Relaxed structures from a DFT study of Re on Si's site in Si3N4 (P63/m)

They can include metastable forms and reference structures, such as a clean host or a free molecule. Learned potentials proposed many of the starting structures, and made any amorphous part.

A periodic cell (N48ReSi35, charge -2, atomic moments summing to 0.8 μB), relaxed in r2SCAN with forces of up to 0.15 eV/Å left:
84
Lattice="3.8028 -6.5866 5.8122 -7.6055 0 5.8122 -3.8028 -6.5866 -5.8122" pbc="T T T"
N -2.787 -8.781 -2.182
N -2.372 -4.557 -2.164
Si -4.012 -4.006 -2.166
N -6.322 -6.447 -2.138
N -1.073 -11.201 -0.93
Si -3.581 -9.318 -0.733
N -5.157 -8.565 -0.715
N -9.039 -6.778 -0.722
N -1.512 -6.766 -0.742
Si -6.241 -5.458 -0.728
Si -1.576 -5.049 -0.731
N -4.802 -4.483 -0.683
N -1.375 -1.973 -0.745
Re -0.598 -10.089 0.746
N -2.724 -8.865 0.719
N -7.6 -8.764 0.719
N 0.191 -8.307 0.717
Si -6.002 -8.108 0.736
Si -8.992 -7.716 0.734
Si -1.348 -7.704 0.722
N -6.206 -6.393 0.744
N -2.397 -4.586 0.736
Si -4.008 -3.946 0.733
N -3.807 -2.231 0.717
Si -2.22 -1.545 0.716
Si -9.243 -5.027 2.142
Si -2.453 -12.077 2.187
Si -5.41 -11.666 2.181
N -3.826 -11.014 2.162
Si -3.577 -9.319 2.177
N -5.151 -8.553 2.183
N -9.027 -6.781 2.192
N -1.526 -6.782 2.196
Si -6.233 -5.442 2.189
Si 1.43 -5.4 2.197
Si -1.585 -5.066 2.188
N -7.597 -4.402 2.201
N -4.812 -4.437 2.184
N 0.012 -4.398 2.178
Si -7.356 -2.7 2.189
Si 0.214 -2.68 2.178
N -1.375 -1.978 2.181
N -1.028 -11.281 2.382
N -6.2 -11.171 3.622
Si -7.806 -10.518 3.647
N -2.756 -8.83 3.619
N -0.016 -8.85 3.608
Si 1.572 -8.145 3.592
Si -1.382 -7.783 3.601
Si -8.996 -7.74 3.646
N -6.186 -6.375 3.65
N 1.29 -6.444 3.576
N -2.424 -4.599 3.635
Si -4.005 -3.902 3.613
N -6.552 -2.197 3.645
N -3.801 -2.203 3.609
Si -2.213 -1.538 3.645
Si -5.171 -1.144 3.645
N -7.597 -8.777 3.654
Si -5.997 -8.106 3.652
Si -5.446 -11.612 5.135
N -3.802 -10.995 5.085
Si -3.556 -9.299 5.076
N -5.076 -8.493 5.066
N -1.442 -6.828 5.07
Si 1.343 -5.488 5.061
Si -6.174 -5.389 5.083
Si -1.615 -5.098 5.082
N -7.581 -4.389 5.105
N -0.038 -4.43 5.078
N -4.803 -4.349 5.054
Si -7.39 -2.668 5.086
N -6.232 -11.108 6.545
N -2.752 -8.805 6.538
Si -5.815 -7.958 6.533
Si -1.373 -7.762 6.532
N 1.32 -6.438 6.528
N -5.95 -6.244 6.534
N -2.446 -4.636 6.531
Si -4.011 -3.895 6.528
N -6.587 -2.169 6.541
N -5.081 -8.503 8
N -1.438 -6.809 7.985
N -4.801 -4.352 7.979

A periodic cell (N48ReSi35, charge -3), relaxed in r2SCAN with forces of up to 0.33 eV/Å left:
84
Lattice="3.8028 -6.5866 5.8122 -7.6055 0 5.8122 -3.8028 -6.5866 -5.8122" pbc="T T T"
N -2.777 -8.706 -2.183
N -6.228 -6.374 -2.175
N -2.417 -4.617 -1.987
N -1.134 -10.936 -0.856
N -8.883 -6.714 -0.815
Si -3.567 -9.245 -0.724
N -5.169 -8.525 -0.72
N -1.338 -6.824 -0.67
Si -6.248 -5.395 -0.734
N -4.828 -4.394 -0.679
N -1.336 -1.931 -0.724
Si -1.561 -5.109 -0.631
Re 0.385 -11.139 0.738
N 0.126 -8.821 0.75
N -7.658 -8.681 0.708
N -2.766 -8.743 0.723
Si -6.053 -8.064 0.724
Si -1.257 -7.858 0.74
Si -9.145 -7.525 0.732
N -6.198 -6.333 0.729
N -10.715 -6.229 0.739
Si -3.998 -3.919 0.739
N -3.765 -2.198 0.722
Si -2.186 -1.476 0.723
N -2.417 -4.64 0.793
N -3.838 -10.961 2.133
Si -2.427 -11.97 2.187
Si -3.575 -9.253 2.161
N -5.163 -8.517 2.161
N -1.354 -6.821 2.175
Si -6.256 -5.401 2.186
Si 1.413 -5.405 2.179
Si -1.568 -5.106 2.203
N -4.832 -4.388 2.182
N 0.004 -4.386 2.202
N -7.605 -4.333 2.232
Si 0.235 -2.667 2.183
Si -7.359 -2.637 2.19
N -1.348 -1.938 2.177
N -1.129 -10.941 2.322
N -8.866 -6.716 2.277
Si -9.271 -4.959 2.284
N -6.244 -11.192 3.458
Si -7.819 -10.491 3.637
Si -0.203 -10.519 3.643
N -7.565 -8.773 3.632
N -2.777 -8.724 3.619
Si -5.992 -8.086 3.63
Si 1.607 -8.089 3.629
Si -1.341 -7.756 3.621
N -6.161 -6.353 3.637
N 1.379 -6.378 3.616
N -2.446 -4.648 3.617
Si -4.01 -3.898 3.615
N -3.769 -2.195 3.593
N -6.543 -2.145 3.647
Si -2.192 -1.491 3.634
Si -5.128 -1.118 3.622
N 0.034 -8.789 3.672
Si -8.926 -7.721 3.653
Si -5.475 -11.542 4.987
N -3.809 -10.924 5.037
Si -3.569 -9.231 5.073
N -5.119 -8.484 5.078
N -1.396 -6.791 5.071
Si -6.195 -5.411 5.09
Si 1.374 -5.384 5.064
Si -1.612 -5.063 5.063
N -7.588 -4.389 5.121
N -4.824 -4.359 5.06
N -0.043 -4.371 5.068
Si -7.366 -2.67 5.095
N -2.751 -8.75 6.533
Si -5.989 -8.087 6.541
Si -1.342 -7.743 6.518
N 1.363 -6.352 6.531
N -6.135 -6.343 6.537
N -2.472 -4.591 6.469
Si -4.047 -3.805 6.519
N -6.542 -2.241 6.545
N -1.39 -6.789 7.947
Si -1.608 -5.059 7.893
N -5.11 -8.484 8.004
N -4.831 -4.353 7.951

A periodic cell (N48ReSi35, charge -2, atomic moments summing to 0.9 μB), relaxed in r2SCAN with forces of up to 0.43 eV/Å left:
84
Lattice="3.8028 -6.5866 5.8122 -7.6055 0 5.8122 -3.8028 -6.5866 -5.8122" pbc="T T T"
N -2.769 -8.715 -2.184
N -6.228 -6.37 -2.164
N -2.419 -4.609 -2.031
N -1.097 -10.952 -0.873
N -8.906 -6.727 -0.786
Si -3.565 -9.234 -0.724
N -5.162 -8.522 -0.722
N -1.351 -6.811 -0.686
Si -6.242 -5.397 -0.72
Si -1.563 -5.096 -0.652
N -4.829 -4.385 -0.67
N -1.334 -1.929 -0.722
Re 0.248 -11.175 0.729
N 0.102 -8.819 0.742
N -7.634 -8.704 0.707
N -2.763 -8.743 0.724
Si -6.033 -8.067 0.725
Si -1.267 -7.839 0.736
Si -9.081 -7.601 0.728
N -10.865 -6.254 0.724
N -6.195 -6.34 0.734
Si -3.995 -3.905 0.749
N -3.766 -2.185 0.73
Si -2.183 -1.474 0.725
N -2.415 -4.626 0.778
Si -5.397 -11.636 2.105
Si -2.43 -11.978 2.202
N -3.819 -10.951 2.155
Si -3.572 -9.239 2.165
N -5.16 -8.517 2.167
N -1.362 -6.811 2.174
N -8.901 -6.727 2.242
Si -6.246 -5.401 2.185
Si 1.409 -5.41 2.169
Si -1.568 -5.095 2.196
N -4.829 -4.384 2.187
N 0.009 -4.384 2.196
N -7.609 -4.338 2.205
Si 0.239 -2.668 2.18
Si -7.364 -2.633 2.187
N -1.342 -1.929 2.177
N -1.089 -10.961 2.336
Si -9.249 -4.977 2.259
N -6.235 -11.183 3.499
Si -7.813 -10.471 3.598
N -7.57 -8.762 3.613
N -2.77 -8.728 3.625
Si -5.992 -8.082 3.63
Si 1.611 -8.089 3.629
Si -8.937 -7.715 3.646
Si -1.345 -7.741 3.624
N -6.169 -6.353 3.634
N 1.388 -6.376 3.612
N -2.432 -4.63 3.619
Si -4.004 -3.896 3.619
N -3.77 -2.189 3.604
N -6.548 -2.146 3.643
Si -2.189 -1.492 3.635
Si -5.134 -1.12 3.626
Si -0.202 -10.491 3.681
N 0.032 -8.775 3.678
Si -5.448 -11.562 5.01
N -3.811 -10.927 5.067
Si -3.571 -9.224 5.079
N -5.132 -8.501 5.079
N -1.392 -6.779 5.076
Si -6.198 -5.413 5.088
Si 1.371 -5.393 5.053
Si -1.597 -5.052 5.066
N -7.589 -4.386 5.106
N -4.814 -4.372 5.061
N -0.021 -4.362 5.068
Si -7.365 -2.67 5.094
N -2.753 -8.74 6.536
Si -6.007 -8.095 6.539
Si -1.345 -7.731 6.525
N -6.145 -6.35 6.532
N 1.376 -6.339 6.534
N -2.446 -4.581 6.485
Si -4.031 -3.83 6.511
N -6.525 -2.253 6.542
N -4.821 -4.367 7.943
N -5.126 -8.503 7.999
N -1.385 -6.778 7.961

A periodic cell (N96ReSi71, charge -3), relaxed in r2SCAN with forces of up to 0.18 eV/Å left:
168
Lattice="0 13.1731 0 11.4083 6.5866 0 -3.8028 6.5866 -11.6244" pbc="T T T"
N -3.141 6.939 -10.892
Re -3.434 8.613 -10.893
N 1.046 10.994 -10.898
N 3.824 10.974 -10.896
Si -2.199 11.657 -10.894
Si 5.408 11.693 -10.895
Si 2.441 12.016 -10.905
N -2.34 13.407 -10.897
N 5.152 13.401 -10.896
N 1.314 15.161 -10.913
Si -0.258 15.946 -10.906
N -2.742 17.496 -10.892
N 7.712 17.522 -10.887
N 4.824 17.595 -10.894
N -0.068 17.654 -10.898
Si 1.541 18.266 -10.894
Si 6.33 18.483 -10.886
Si -1.544 18.8 -10.892
N 1.41 19.998 -10.891
N 5.178 21.707 -10.877
Si 3.596 22.427 -10.886
N 2.382 12.967 -9.458
Si 2.176 14.698 -9.479
N 3.749 15.374 -9.454
Si 4.019 17.083 -9.456
N 2.42 17.802 -9.453
N 6.231 19.521 -9.45
N -0.008 8.821 -9.393
N 2.78 8.759 -9.437
Si 0.228 10.514 -9.44
N 6.249 11.22 -9.444
N -1.322 11.26 -9.432
Si -2.406 14.337 -9.447
Si 5.168 14.368 -9.428
N -1.03 15.387 -9.443
Si 1.342 20.931 -9.434
Si 6.027 21.236 -9.44
N 7.604 21.947 -9.427
Si 7.833 23.666 -9.443
N -1.281 6.445 -9.349
Si -1.677 8.206 -9.34
N 6.465 15.397 -9.292
Si -1.341 5.457 -7.971
Si 3.603 9.248 -7.998
N 1.045 10.996 -7.979
N 3.819 10.963 -8.003
Si -2.2 11.654 -7.992
Si 5.403 11.662 -7.993
Si 2.443 12.013 -8.008
N -2.378 13.387 -7.991
N 5.166 13.364 -7.974
N 1.358 15.126 -8.018
Si 7.401 15.831 -7.981
Si -0.21 15.86 -8
N 0.022 17.563 -7.959
N 4.806 17.614 -7.991
Si 1.606 18.248 -7.994
Si 6.244 18.587 -7.997
N 1.433 19.973 -7.977
N 5.185 21.706 -7.99
N 8.644 24.189 -7.986
N 7.626 17.565 -7.948
N -2.414 8.581 -7.796
N 2.413 12.96 -6.56
Si 2.227 14.685 -6.593
N -1.018 15.357 -6.552
N 3.814 15.37 -6.561
N -1.372 6.371 -6.481
Si 1.399 7.74 -6.528
N 0.028 8.782 -6.484
N 2.805 8.756 -6.538
Si 0.225 10.498 -6.534
Si 7.836 10.51 -6.537
N -1.347 11.223 -6.53
N 6.245 11.204 -6.539
Si 5.207 14.336 -6.54
N 6.596 15.356 -6.475
Si 4.025 17.088 -6.546
N 2.441 17.794 -6.535
N 6.216 19.55 -6.538
Si 8.997 20.918 -6.542
Si 6.03 21.271 -6.54
N 7.616 21.963 -6.535
Si -1.564 8.095 -6.437
N 1.392 15.133 -5.164
N 0.022 4.38 -5.076
Si 1.608 5.062 -5.08
N 1.429 6.79 -5.075
N 5.191 8.549 -5.087
Si 3.61 9.259 -5.092
N 1.036 10.996 -5.081
N 3.823 10.971 -5.109
N 8.632 11.003 -5.073
Si 5.41 11.658 -5.086
Si 2.441 12.01 -5.108
N 5.23 13.378 -5.081
Si -0.193 15.835 -5.102
Si 7.418 15.841 -5.052
N 4.835 17.591 -5.093
N 7.628 17.562 -5.06
Si 9.215 18.247 -5.081
Si 6.244 18.599 -5.089
N 9.016 19.969 -5.091
Si -1.358 5.418 -5.049
N 9.003 15.139 -4.996
N 2.431 12.959 -3.677
Si 2.239 14.684 -3.725
N -1.015 15.35 -3.68
N 3.831 15.369 -3.682
N 2.456 4.63 -3.633
N 6.208 6.379 -3.638
Si 1.394 7.742 -3.624
Si 6.025 8.102 -3.63
N 0.016 8.786 -3.602
N 2.791 8.769 -3.646
N 7.609 8.787 -3.632
Si 0.23 10.508 -3.619
Si 7.823 10.503 -3.62
N 6.237 11.205 -3.631
N 10.025 12.957 -3.597
Si 5.207 14.33 -3.631
Si 9.836 14.678 -3.569
N 6.607 15.348 -3.601
Si 4.031 17.085 -3.638
N 10.053 17.8 -3.625
Si 9.002 20.923 -3.631
N 1.387 15.165 -2.364
Si -0.207 2.654 -2.176
N 0.021 4.387 -2.199
Si 1.603 5.062 -2.171
Si 6.245 5.432 -2.182
N 1.431 6.797 -2.177
N 5.16 8.541 -2.194
Si 3.592 9.275 -2.191
N 1.04 11.014 -2.173
N 3.823 10.978 -2.216
N 8.607 11.025 -2.173
Si 5.407 11.664 -2.171
Si 2.46 12.045 -2.189
N 5.236 13.388 -2.181
N 4.848 17.586 -2.194
N 7.622 17.553 -2.166
Si 9.206 18.252 -2.173
N 8.958 19.953 -2.196
Si 10.048 11.994 -2.146
N 8.988 15.12 -2.129
Si 7.405 15.837 -2.147
N 10.265 8.807 -0.866
N 2.521 13.031 -0.81
Si 2.126 14.793 -0.821
N 3.796 15.408 -0.773
Si 4.032 3.928 -0.732
N 2.48 4.671 -0.732
N 6.182 6.382 -0.731
Si 1.398 7.75 -0.723
Si 8.966 7.78 -0.741
Si 5.976 8.112 -0.724
N -0.001 8.773 -0.722
N 2.774 8.8 -0.746
N 7.548 8.789 -0.728
Si 0.227 10.492 -0.716
Si 7.82 10.497 -0.708
N 6.221 11.215 -0.712
N 10.035 12.933 -0.694
Si 5.146 14.345 -0.724
Si 9.83 14.648 -0.688
N 6.582 15.348 -0.708
N 10.053 17.809 -0.722

A periodic cell (N96ReSi71, charge -2, atomic moments summing to 0.9 μB), relaxed in r2SCAN with forces of up to 0.37 eV/Å left:
168
Lattice="0 13.1731 0 11.4083 6.5866 0 -3.8028 6.5866 -11.6244" pbc="T T T"
N 1.037 10.988 -10.896
N 3.82 10.971 -10.893
Si -2.22 11.654 -10.894
Si 5.406 11.688 -10.894
Si 2.436 12.011 -10.9
N -2.341 13.403 -10.898
N 5.134 13.403 -10.895
N 7.829 13.522 -10.89
N 1.344 15.135 -10.908
Re 7.842 15.202 -10.891
Si -0.227 15.881 -10.906
N -2.72 17.503 -10.893
N 7.681 17.538 -10.889
N 0 17.592 -10.899
N 4.824 17.591 -10.894
Si 1.595 18.254 -10.893
Si 6.312 18.509 -10.888
Si -1.395 18.654 -10.893
N 1.4 19.979 -10.889
N 5.177 21.71 -10.88
Si 3.595 22.426 -10.884
Si 2.192 14.688 -9.464
N -1.352 6.405 -9.413
Si -1.673 8.164 -9.385
N -0.025 8.799 -9.422
N 2.774 8.755 -9.436
Si 0.216 10.504 -9.442
N -1.344 11.233 -9.436
N 6.246 11.215 -9.444
N 2.384 12.96 -9.448
Si -2.408 14.333 -9.449
Si 5.162 14.352 -9.413
N -1.019 15.37 -9.447
N 3.764 15.374 -9.442
Si 4.03 17.083 -9.449
N 2.437 17.802 -9.444
N 6.219 19.53 -9.445
Si 1.346 20.923 -9.436
Si 6.024 21.246 -9.439
N 7.606 21.95 -9.432
Si 7.832 23.668 -9.447
N 6.479 15.397 -9.269
Si -1.362 5.447 -7.984
Si 3.599 9.244 -7.994
N 1.035 10.985 -7.984
N 3.813 10.958 -7.996
Si -2.202 11.653 -7.992
Si 5.4 11.651 -7.989
Si 2.435 12.006 -7.999
N -2.379 13.383 -7.995
N 5.17 13.358 -7.966
N 1.367 15.13 -8.009
Si -0.207 15.855 -8.004
N 0.015 17.566 -7.981
N 4.815 17.605 -7.984
Si 1.604 18.245 -7.992
Si 6.24 18.594 -7.992
N 1.414 19.97 -7.981
N 5.182 21.71 -7.988
N 8.637 24.179 -7.987
N -2.426 8.559 -7.85
Si 7.393 15.849 -7.941
N 7.623 17.57 -7.937
N 2.404 12.956 -6.55
Si 2.225 14.683 -6.575
N -1.017 15.354 -6.56
N -1.383 6.371 -6.506
Si 1.391 7.738 -6.528
Si -1.574 8.095 -6.465
N 0.017 8.779 -6.501
N 2.798 8.751 -6.536
Si 0.22 10.495 -6.533
Si 7.829 10.502 -6.537
N -1.355 11.214 -6.531
N 6.241 11.2 -6.535
Si 5.199 14.329 -6.528
N 6.59 15.349 -6.464
N 3.812 15.367 -6.549
Si 4.023 17.085 -6.541
N 2.438 17.793 -6.536
N 6.209 19.549 -6.532
Si 8.995 20.915 -6.547
Si 6.026 21.27 -6.537
N 7.614 21.957 -6.537
N 0.017 4.381 -5.089
Si 1.604 5.063 -5.081
Si -1.364 5.42 -5.065
N 1.423 6.789 -5.077
N 5.188 8.549 -5.085
Si 3.606 9.255 -5.089
N 1.031 10.991 -5.08
N 3.816 10.968 -5.098
N 8.63 11.001 -5.078
Si 5.404 11.652 -5.082
Si 2.434 12.008 -5.096
N 5.219 13.372 -5.073
N 1.388 15.133 -5.141
Si -0.197 15.837 -5.114
N 4.83 17.585 -5.087
N 7.621 17.559 -5.056
Si 9.209 18.241 -5.082
Si 6.238 18.597 -5.084
N 9.016 19.963 -5.097
N 8.998 15.139 -5.019
Si 7.412 15.839 -5.041
N 2.419 12.957 -3.657
Si 2.229 14.682 -3.696
N -1.019 15.348 -3.692
N 3.82 15.366 -3.661
N 2.448 4.624 -3.633
N 6.201 6.374 -3.632
Si 1.392 7.739 -3.624
Si 6.024 8.099 -3.631
N 0.013 8.781 -3.61
N 2.79 8.766 -3.641
N 7.61 8.783 -3.635
Si 0.224 10.5 -3.622
Si 7.823 10.5 -3.624
N 6.236 11.203 -3.628
N 10.018 12.959 -3.613
Si 5.196 14.326 -3.624
Si 9.832 14.68 -3.586
N 6.6 15.338 -3.596
Si 4.025 17.082 -3.633
N 10.048 17.793 -3.627
Si 8.997 20.916 -3.641
N 1.376 15.144 -2.312
Si -0.213 2.674 -2.216
N 0.018 4.394 -2.214
Si 1.602 5.063 -2.173
Si 6.238 5.422 -2.179
N 1.429 6.795 -2.176
N 5.169 8.545 -2.191
Si 3.596 9.269 -2.188
N 1.033 11.004 -2.174
N 3.816 10.98 -2.194
N 8.616 11.017 -2.179
Si 5.404 11.66 -2.17
Si 2.44 12.034 -2.178
Si 10.044 12.004 -2.157
N 5.215 13.383 -2.172
N 7.616 17.547 -2.164
N 4.838 17.575 -2.184
Si 9.203 18.24 -2.174
N 8.966 19.947 -2.201
N 8.986 15.124 -2.142
Si 7.402 15.831 -2.146
N 10.282 8.808 -0.889
Si 8.963 7.765 -0.753
Si 2.13 14.75 -0.777
Si 4.019 3.918 -0.726
N 2.458 4.645 -0.728
N 6.186 6.374 -0.73
Si 1.395 7.746 -0.723
Si 5.994 8.102 -0.73
N 0.002 8.776 -0.722
N 2.785 8.784 -0.742
N 7.566 8.788 -0.735
Si 0.227 10.495 -0.714
Si 7.832 10.497 -0.715
N 6.238 11.215 -0.72
N 10.023 12.943 -0.705
N 2.45 12.99 -0.749
Si 5.149 14.337 -0.717
Si 9.827 14.658 -0.697
N 6.576 15.342 -0.705
N 3.777 15.386 -0.741
N 10.049 17.803 -0.719

A periodic cell (N48ReSi35, charge -2, net moment 1 μB), relaxed in HSE06 with forces of up to 0.45 eV/Å left:
84
Lattice="3.8028 -6.5866 5.8122 -7.6055 0 5.8122 -3.8028 -6.5866 -5.8122" pbc="T T T"
N -3.54 -6.192 -5.086
N -2.764 -8.712 -2.186
N -6.231 -6.373 -2.162
N -2.416 -4.613 -2.042
N -1.108 -10.927 -0.879
N -8.941 -6.745 -0.752
Si -3.551 -9.239 -0.728
N -5.146 -8.521 -0.727
N -1.351 -6.802 -0.695
Si -6.244 -5.4 -0.72
Si -1.557 -5.085 -0.66
N -4.827 -4.393 -0.67
N -1.333 -1.931 -0.721
Re 0.232 -11.133 0.729
N 0.093 -8.8 0.74
N -7.583 -8.736 0.705
N -2.76 -8.738 0.724
Si -5.991 -8.071 0.724
Si -1.269 -7.823 0.733
Si -8.975 -7.667 0.728
N -6.198 -6.348 0.735
Si -3.993 -3.906 0.749
N -3.763 -2.188 0.734
Si -2.18 -1.471 0.725
N -2.41 -4.621 0.774
Si -5.388 -11.642 2.116
Si -2.428 -11.979 2.202
N -3.815 -10.951 2.157
Si -3.557 -9.244 2.169
N -5.143 -8.514 2.172
N -1.366 -6.804 2.176
N -8.932 -6.741 2.204
Si -6.248 -5.402 2.186
Si 1.413 -5.407 2.169
Si -1.56 -5.085 2.194
Si -9.264 -4.987 2.235
N -4.826 -4.39 2.188
N 0.018 -4.374 2.191
N -7.617 -4.347 2.199
Si 0.249 -2.653 2.175
Si -7.368 -2.642 2.186
N -1.341 -1.934 2.176
N -1.103 -10.941 2.338
N -6.231 -11.188 3.509
Si -7.81 -10.466 3.599
N -7.569 -8.753 3.601
N -2.766 -8.731 3.632
Si -5.987 -8.082 3.63
Si 1.613 -8.092 3.63
Si -8.941 -7.708 3.637
Si -1.342 -7.741 3.626
N -6.174 -6.352 3.635
N 1.392 -6.376 3.61
N -2.424 -4.622 3.62
Si -3.999 -3.895 3.62
N -6.548 -2.151 3.639
N -3.771 -2.187 3.614
Si -2.186 -1.495 3.634
Si -5.141 -1.12 3.633
Si -0.202 -10.492 3.678
N 0.034 -8.775 3.68
Si -5.463 -11.573 5.034
N -3.818 -10.937 5.073
Si -3.572 -9.232 5.082
N -5.136 -8.507 5.08
N -1.391 -6.782 5.078
Si -6.198 -5.409 5.089
Si 1.377 -5.392 5.053
Si -1.586 -5.057 5.066
N -7.581 -4.374 5.109
N -4.806 -4.378 5.061
N -0.016 -4.363 5.066
Si -7.356 -2.655 5.096
N -2.752 -8.745 6.538
Si -6.01 -8.091 6.539
Si -1.342 -7.734 6.529
N -6.134 -6.345 6.533
N 1.349 -6.342 6.533
N -2.434 -4.602 6.49
Si -4.009 -3.864 6.511
N -6.504 -2.223 6.541
N -4.812 -4.367 7.942
N -5.131 -8.51 7.997
N -1.384 -6.782 7.97

A periodic cell (N48ReSi35, charge -3), relaxed in HSE06 with forces of up to 0.24 eV/Å left:
84
Lattice="3.8028 -6.5866 5.8122 -7.6055 0 5.8122 -3.8028 -6.5866 -5.8122" pbc="T T T"
N -2.775 -8.708 -2.182
N -6.227 -6.375 -2.175
N -2.416 -4.612 -1.986
N -1.125 -10.943 -0.843
N -8.884 -6.714 -0.812
Si -3.566 -9.245 -0.724
N -5.168 -8.526 -0.72
N -1.339 -6.823 -0.67
Si -6.253 -5.396 -0.734
N -4.83 -4.397 -0.685
N -1.334 -1.931 -0.724
Si -1.558 -5.108 -0.631
Re 0.384 -11.135 0.737
N 0.121 -8.825 0.75
N -7.659 -8.68 0.708
N -2.766 -8.743 0.723
Si -6.053 -8.065 0.724
Si -1.257 -7.857 0.74
Si -9.137 -7.527 0.731
N -6.197 -6.333 0.73
N -10.709 -6.196 0.738
Si -4.002 -3.92 0.736
N -3.764 -2.2 0.722
Si -2.185 -1.479 0.723
N -2.42 -4.639 0.792
N -3.834 -10.96 2.132
Si -2.426 -11.972 2.186
Si -3.575 -9.253 2.161
N -5.164 -8.517 2.161
N -1.357 -6.821 2.175
Si -6.262 -5.402 2.187
Si 1.413 -5.407 2.179
Si -1.568 -5.105 2.202
N -4.834 -4.391 2.181
N 0.005 -4.386 2.201
N -7.61 -4.333 2.228
Si 0.238 -2.667 2.182
Si -7.359 -2.638 2.19
N -1.346 -1.939 2.177
N -1.119 -10.95 2.308
N -8.869 -6.714 2.273
Si -9.276 -4.959 2.284
N -6.242 -11.186 3.459
Si -7.819 -10.491 3.643
Si -0.203 -10.519 3.638
N -7.568 -8.772 3.632
N -2.777 -8.725 3.619
Si -5.994 -8.088 3.629
Si 1.606 -8.093 3.629
Si -1.342 -7.755 3.622
N -6.163 -6.355 3.638
N 1.38 -6.38 3.617
N -2.444 -4.644 3.616
Si -4.012 -3.898 3.615
N -3.769 -2.195 3.594
N -6.542 -2.145 3.646
Si -2.191 -1.492 3.634
Si -5.126 -1.115 3.621
N 0.031 -8.789 3.67
Si -8.928 -7.719 3.652
Si -5.479 -11.542 4.988
N -3.814 -10.925 5.041
Si -3.57 -9.232 5.074
N -5.123 -8.491 5.077
N -1.398 -6.788 5.071
Si -6.196 -5.413 5.092
Si 1.375 -5.386 5.065
Si -1.61 -5.06 5.064
N -7.586 -4.387 5.123
N -4.823 -4.36 5.062
N -0.04 -4.371 5.069
Si -7.363 -2.669 5.094
N -2.751 -8.75 6.533
Si -5.994 -8.094 6.541
Si -1.341 -7.744 6.517
N 1.365 -6.355 6.531
N -6.135 -6.347 6.538
N -2.471 -4.586 6.471
Si -4.048 -3.805 6.522
N -6.539 -2.234 6.545
N -1.389 -6.788 7.945
Si -1.605 -5.057 7.894
N -5.114 -8.49 8.003
N -4.83 -4.353 7.957

A periodic cell (N48ReSi35, charge -2, net moment 1 μB), relaxed in DD-RSH-CAM with forces of up to 0.33 eV/Å left:
84
Lattice="3.8028 -6.5866 5.8122 -7.6055 0 5.8122 -3.8028 -6.5866 -5.8122" pbc="T T T"
N -3.493 -6.2 -5.085
N -2.771 -8.716 -2.184
N -6.233 -6.37 -2.161
N -2.408 -4.608 -2.043
N -1.098 -10.943 -0.891
N -8.941 -6.755 -0.756
Si -3.561 -9.238 -0.725
N -5.155 -8.52 -0.727
N -1.363 -6.801 -0.695
Si -6.238 -5.397 -0.719
Si -1.555 -5.085 -0.661
N -4.819 -4.394 -0.667
N -1.341 -1.929 -0.722
Re 0.234 -11.146 0.729
N 0.09 -8.775 0.741
N -7.589 -8.736 0.705
N -2.768 -8.738 0.724
Si -5.998 -8.067 0.725
Si -1.277 -7.819 0.734
Si -8.98 -7.675 0.728
N -6.196 -6.344 0.737
Si -3.986 -3.906 0.75
N -3.768 -2.188 0.733
Si -2.188 -1.468 0.724
N -2.402 -4.618 0.774
Si -5.384 -11.645 2.115
Si -2.425 -11.976 2.203
N -3.814 -10.952 2.155
Si -3.567 -9.242 2.168
N -5.152 -8.513 2.172
N -8.932 -6.752 2.21
N -1.378 -6.803 2.178
Si -6.24 -5.398 2.188
Si 1.416 -5.401 2.167
Si -1.558 -5.086 2.196
Si -9.251 -4.996 2.243
N -4.816 -4.391 2.189
N 0.018 -4.373 2.191
N -7.61 -4.348 2.202
Si 0.241 -2.654 2.176
Si -7.376 -2.642 2.185
N -1.347 -1.931 2.176
N -1.094 -10.954 2.349
N -6.223 -11.19 3.507
Si -7.803 -10.469 3.595
N -7.571 -8.755 3.604
N -2.774 -8.733 3.63
Si -5.992 -8.078 3.633
Si 1.606 -8.087 3.628
Si -8.945 -7.715 3.642
Si -1.349 -7.744 3.624
N 1.388 -6.372 3.606
N -6.172 -6.347 3.637
N -2.417 -4.619 3.622
Si -3.991 -3.895 3.62
N -6.555 -2.152 3.638
N -3.773 -2.187 3.612
Si -2.192 -1.49 3.634
Si -5.145 -1.127 3.63
Si -0.198 -10.492 3.681
N 0.029 -8.774 3.679
Si -5.45 -11.581 5.026
Si 1.38 -5.39 5.05
N -3.811 -10.937 5.071
Si -3.58 -9.231 5.081
N -5.141 -8.503 5.08
N -1.395 -6.787 5.077
Si -6.193 -5.401 5.089
Si -1.582 -5.061 5.065
N -7.58 -4.373 5.109
N -4.798 -4.375 5.061
N -0.015 -4.364 5.067
Si -7.364 -2.655 5.096
N -2.76 -8.747 6.537
Si -6.015 -8.08 6.54
Si -1.349 -7.738 6.528
N -6.127 -6.334 6.531
N 1.357 -6.338 6.533
N -2.427 -4.603 6.489
Si -4.001 -3.865 6.511
N -6.513 -2.223 6.541
N -4.806 -4.366 7.94
N -5.136 -8.508 7.997
N -1.387 -6.787 7.968
